Calculated properties

## tetragonal ordered Mg0.5Hg0.5SnP2 (No. 82)
DFT-LDA results
volume: 24.6 Å³ per atom

## orthorhombic AlTa5 (No. 65)
PET-MAD-S 1.6 (machine-learned potential) results
volume: 17.6 Å³ per atom

## orthorhombic Al2GaN3 (No. 44)
r2SCAN meta-GGA results
volume: 10.7 Å³ per atom

## orthorhombic Li2O3Sn (No. 65)
r2SCAN+D3(BJ)-ATM results
volume: 10.2 Å³ per atom

## tetragonal AgAlCu2 (No. 123)
DFT-LDA results
remark: doubtful: it relaxed to a cell whose proportions differ from the given one's by over 8%
volume: 13.0 Å³ per atom

## orthorhombic ordered LaZnAs0.75P0.25 (No. 44)
PET-OMat-S (machine-learned potential) results
volume: 22.4 Å³ per atom

## orthorhombic ordered In0.25Al0.75P (No. 38), at 3 GPa
r2SCAN meta-GGA results
volume: 21.0 Å³ per atom

## orthorhombic GeHfMo (No. 62), +0.5% biaxial strain in the (010) plane
HISS results
volume: 16.9 Å³ per atom

## SrMgS2O8 (P-3m1)
DFT (PBEsol) results
volume: 13.1 Å³ per atom

## trigonal ordered Ga0.5In0.5As0.5Sb0.5 (No. 156)
DFT (PBEsol) results
volume: 28.4 Å³ per atom

## tetragonal BCaLiN2 (No. 119)
PBE0 results
volume: 16.2 Å³ per atom

## trigonal Co9Ta2Ti (No. 164)
PET-MAD-S 1.6 (machine-learned potential) results
volume: 11.5 Å³ per atom

## rhombohedral ordered HgSi0.25Ge0.75 (No. 160)
PET-OMat-S (machine-learned potential) results
volume: 27.8 Å³ per atom

## TiTe (I41md)
sX-LDA results
volume: 19.9 Å³ per atom
expt.: TiTe (P63/mmc): volume = 20.34 Å³/atom (diffraction)

## tetragonal Pb3S2Se (No. 139), at 4 GPa
r2SCAN meta-GGA results
volume: 25.9 Å³ per atom

## NaLiSrSiO4 (I-4)
r2SCAN meta-GGA results
volume: 11.9 Å³ per atom

## triclinic BeCu2S3SeSn (No. 1), at 5 GPa
r2SCAN meta-GGA results
volume: 18.1 Å³ per atom

## rhombohedral AlBiCdS (No. 160)
DFT-LDA results
volume: 27.1 Å³ per atom

## cristobalite-type AsBO4, -1.2% biaxial strain in the (110) plane
PET-MAD-S 1.6 (machine-learned potential) results
volume: 11.3 Å³ per atom
expt.: unstrained AsBO4 (I-4): volume = 11.26 Å³/atom (diffraction)

## triclinic ordered Ta0.5Nb0.5AsP (No. 1)
SevenNet-0 (machine-learned potential) results
volume: 17.5 Å³ per atom

## cubic CaF6NaRb2 (No. 225), at 9 GPa
HISS results
volume: 14.9 Å³ per atom

## orthorhombic Cd2PbSTe3Zn (No. 38)
r2SCAN meta-GGA results
volume: 30.4 Å³ per atom

## tetragonal CaInOY2 (No. 123)
DFT-LDA results
volume: 20.5 Å³ per atom

## trigonal Al5GaN3P3 (No. 156)
PET-OMat-S (machine-learned potential) results
volume: 15.2 Å³ per atom